First-principles data

Cs2Sn2As2Se [C2/m] / r2SCAN+rVV10 / volume 36.5 Å3/atom
BiPO4 [I41/amd] / r²SCAN / volume 13.1 Å3/atom; vs measured: BiPO4 (P21/m): volume = 13.44 Å³/atom (diffraction)
SrYAgSe3 [P21/m] / r2SCAN+rVV10 / volume 25.9 Å3/atom
double perovskite Sr2GdIrO6 / r²SCAN / volume 14.0 Å3/atom